First-principles data

DFT-LDA run on RbKNaSb (No. 186) finished: volume per atom = 36.2 Å³/atom
mBEEF run on Ag2GaBSe2S2 (C2) finished: volume per atom = 20.6 Å³/atom
PET-OMAD-S (machine-learned potential) run on MgLa2GeO6 (R-3), +3% uniaxial strain along [11-20] finished: volume per atom = 12.1 Å³/atom
PET-OMat-S (machine-learned potential) run on 33R-SiC (No. 160), (11-20) plane strained biaxially by +0.5% finished: volume per atom = 10.6 Å³/atom [expt.: unstrained SiC (P3m1): volume = 10.34 Å³/atom (diffraction)]
hybrid DFT (HSE06) run on LaPtSi (No. 109) finished: volume per atom = 22.1 Å³/atom
DFT (PBEsol) run on MgTaRh₂ (No. 123) finished: volume per atom = 15.4 Å³/atom
DFT (PBEsol) run on In5AsP2SO2 (Pmm2) finished: volume per atom = 24.8 Å³/atom
PBEsol+D3 run on Cs₂CdSnBr₆ (No. 225) finished: volume per atom = 34.9 Å³/atom
rigid-ion Morse (force field) run on ZnMgO₂ (No. 59) finished: volume per atom = 9.3 Å³/atom
DFT (PBEsol) run on Mg2CdSc6In3 (C2/m), +2.4% biaxial strain in the (100) plane finished: volume per atom = 22.0 Å³/atom
SevenNet-0 (machine-learned potential) run on Nb2IrPd (P4/mmm) finished: volume per atom = 16.4 Å³/atom
DFT (PBEsol) run on IrRu (C2/m) finished: volume per atom = 13.7 Å³/atom